Calculated properties

When Ti2NbTaN4 (Cmmm) is calculated with PET-MAD-S 1.6 (machine-learned potential) (remark: without LO-TO splitting), the highest optical phonon frequency at Γ is 604 1/cm.
When B1 barium monosulfide (+0.75% biaxial strain in the (111) plane) is calculated with revPBE, the atomic volume is 34.6 Å³/atom. As measured, unstrained BaS (Fm-3m) has a volume of 32.58 Å³/atom (diffraction).